## ScZrMo4 (No. 216)
PBEsol results
remark: without LO-TO splitting
maximum zone-center phonon frequency (no LO-TO splitting): 327 1/cm

## MgZn6Se7 (No. 160)
PET-OMat-S (machine-learned potential) results
remark: without LO-TO splitting
maximum zone-center phonon frequency (no LO-TO splitting): 314 1/cm

## PdAuNiSn2 (No. 156), +1% biaxial strain in the (10-10) plane
HSE06 results
remark: without LO-TO splitting
maximum zone-center phonon frequency (no LO-TO splitting): 208 1/cm

## zinc-blende AlN, +3.6% shear strain between [001] and [110]
r2SCAN results
remark: without LO-TO splitting
maximum zone-center phonon frequency (no LO-TO splitting): 678 1/cm
measured: AlN (F-43m): highest zone-centre phonon 646 cm⁻¹ (film, infrared spectroscopic ellipsometry)

## La2GeMoO8 (No. 82)
PBEsol results
remark: without LO-TO splitting
maximum zone-center phonon frequency (no LO-TO splitting): 879 1/cm

## LaNiBi (No. 194)
r2SCAN results
remark: without LO-TO splitting
maximum zone-center phonon frequency (no LO-TO splitting): 185 1/cm

## CdZn6Te7 (No. 160)
r2SCAN results
remark: without LO-TO splitting
maximum zone-center phonon frequency (no LO-TO splitting): 199 1/cm

## GaBr2I (No. 2), at 8 GPa
HSE06+D3 results
remark: without LO-TO splitting
maximum zone-center phonon frequency (no LO-TO splitting): 333 1/cm